DFT results

[hybrid DFT (HSE06)] zinc-blende AlP (110) (F-43m), film thickness 11.6 Å: E_vac − E_VBM = 6.3 eV
[optB88-vdW] orthorhombic ZrS2 (100) (Pca21), film thickness 6.4 Å: E_vac − E_VBM = 4.7 eV; vs observed: ZrS2 (P-3m1): ionisation energy = 6.9 eV (single crystal, (001) face, photoemission threshold)